DFT results

With GW (G0W0 from PBE), we obtain for cubic perovskite CsCaF3 (space group Pm-3m) a calculated smallest direct gap of 10.56 eV.
When GaAl3N4 (alloy, P63mc) is measured, the band gap is 5.2 eV (film, doped, 295 K, photoluminescence). With HSE06@PBE, we obtain for monoclinic GaAl3N4 (space group Pm, No. 6) (+1.2% strain applied along the [100] axis) a calculated smallest direct gap of 4.784 eV.
With HSE06@PBE, we obtain for orthorhombic SnGe2SiO8 (space group Immm, No. 71) (+4.5% strain applied along the [001] axis) a calculated smallest direct gap of 3.693 eV.
With DFT-PBEsol, we obtain for rhombohedral Zn2SnSiO6 (space group R3, No. 146) (biaxial ε∥ = +2%, (11-20) plane) a calculated smallest direct gap of 1.742 eV.
With MS2, we obtain for marcasite FeS2 (space group Pnnm, No. 58) a calculated smallest direct gap of 2.131 eV.
As measured, unstrained SiO2 (P42/mnm) has an optical gap of 8.75 eV (single crystal, 290 K, optical absorption threshold). Calculations on high quartz (SiO2) (shear strain of +4.5% between the [11-20] and [1-100] directions) with HSE06@PBE yield a calculated smallest direct gap of 7.523 eV.
With hybrid DFT (HSE06), we obtain for TiSi2C3 (space group P3m1) a calculated smallest direct gap of 1.888 eV.
Experimentally, unstrained LaAlO3 (perovskite, R-3c) has a band gap of 5.6 eV. With revPBE+D3(BJ), we obtain for cubic LaAlO3 (biaxial ε∥ = +2%, (001) plane) a calculated smallest direct gap of 3.257 eV.
Calculations on monoclinic RbMg4YAs4 (space group P2/m, No. 10) with r2SCAN0 yield a calculated smallest direct gap of 2.445 eV.
With PBE0@PBE, we obtain for rhombohedral Al2PAs (space group R3m, No. 160) (at p = 6 GPa) a calculated smallest direct gap of 3.567 eV.
Calculations on trigonal MgCdZnO3 (space group P-3m1, No. 164) (biaxial ε∥ = -2%, (11-20) plane) with DFT-PBE yield a calculated smallest direct gap of 1.125 eV.
Calculations on monoclinic InSbTe3 (space group Cm, No. 8) (at p = 0.5 GPa) with PBE0 yield a calculated smallest direct gap of 1.657 eV.
Calculations on orthorhombic BaI2 (space group Pnma, No. 62) (biaxial ε∥ = +3%, (001) plane) with PBE+D3(BJ) yield a calculated smallest direct gap of 3.569 eV.
Calculations on Cs3AgO (space group P63/mmc) with HSE06@PBE yield a calculated smallest direct gap of 2.593 eV.
With DFT-PBEsol, we obtain for GaAl2As3 (space group P3m1) (on the lattice of GaAl2P3) a calculated smallest direct gap of 1.710 eV.
With DFT-PBE, we obtain for rhombohedral Ga7Te10 (space group R32, No. 155) a calculated smallest direct gap of 0.898 eV.